Simulation summary

* tetragonal WZrO5 (space group I4mm, #107): r2SCAN volume 19.6 Å³ per atom
* trigonal SiGe7 (space group P3m1, #156): GFN1-xTB (tight binding) volume 24.0 Å³ per atom
* monoclinic CuCoZr2 (space group Pm, #6), -1.5% uniaxial strain along [001]: SevenNet-l3i5 (machine-learned potential) volume 17.0 Å³ per atom
* tetragonal VTaS5 (space group I4mm, #107), at 3 GPa: SevenNet-l3i5 (machine-learned potential) volume 30.1 Å³ per atom
* 4H-SiC, +2.4% biaxial strain in the (0001) plane: PET-MAD-S 1.6 (machine-learned potential) volume 10.8 Å³ per atom; vs lab value: unstrained SiC (51-layer polytype, R3m): volume = 10.34 Å³/atom (diffraction)
* Zr3HfO8 (space group Pmm2), +0.75% uniaxial strain along [100]: PBEsol volume 11.0 Å³ per atom
* monoclinic Cu5Pt (space group C2/m, #12): vdW-DF volume 13.4 Å³ per atom
* tetragonal Ge6S3Se2Te (space group P4/mmm, #123): PBE volume 22.3 Å³ per atom
* trigonal TiSi5C6 (space group P3m1, #156): r2SCAN+rVV10 volume 10.7 Å³ per atom
* orthorhombic WNb2Zr3N6 (space group Cmmm, #65): PBEsol volume 11.0 Å³ per atom
* monoclinic ZrCl4 (space group P2/c, #13), -1.5% uniaxial strain along [010]: PBE+D3(BJ) volume 27.3 Å³ per atom; vs lab value: unstrained ZrCl4 (P2/c): volume = 27.82 Å³/atom (diffraction)
* orthorhombic AlSc2N3 (space group Immm, #71), +0.5% biaxial strain in the (001) plane: PBEsol volume 10.4 Å³ per atom
* rhombohedral AlInZn3O6 (space group R3m, #160), -1% uniaxial strain along [0001]: PET-MAD-S 1.6 (machine-learned potential) volume 11.4 Å³ per atom
* monoclinic Cd4SSeTe2 (space group Pm, #6), +2.4% biaxial strain in the (001) plane: RPBE volume 34.0 Å³ per atom
* rhombohedral Cu2MgO4 (space group R3m, #160): PBE volume 10.5 Å³ per atom
* tetragonal Al2In (space group I4/mmm, #139): PET-OMAD-S (machine-learned potential) volume 19.4 Å³ per atom
* monoclinic WTa2CN2 (space group Pm, #6): MACE-MPA-0 (machine-learned potential) (remark: doubtful: it relaxed to a cell whose proportions differ from the given one's by over 8%) volume 11.2 Å³ per atom
* B2 HfRu (space group Pm-3m): PBE volume 17.1 Å³ per atom; vs lab value: volume = 16.77 Å³/atom (diffraction)
* Ge2ZrTiO6 (space group P4mm): MACE-MPA-0 (machine-learned potential) volume 13.6 Å³ per atom
* monoclinic K5RbI6 (space group C2/m, #12): MACE-MPA-0+D3(BJ) (machine-learned potential) volume 43.8 Å³ per atom
* orthorhombic TaLaBa2O6 (space group Pmm2, #25): WC volume 17.8 Å³ per atom
* MgLaLuO4 (space group I4mm): PBEsol volume 12.4 Å³ per atom
* tetragonal MoTiBa2O6 (space group P4/mmm, #123): PBEsol volume 12.7 Å³ per atom
* chalcopyrite AgInSe2 (space group I-42d), at 1.5 GPa: SevenNet-l3i5 (machine-learned potential) volume 28.1 Å³ per atom; vs lab value: AgInSe2 (I-42d) at ambient pressure: volume = 27.00 Å³/atom (diffraction)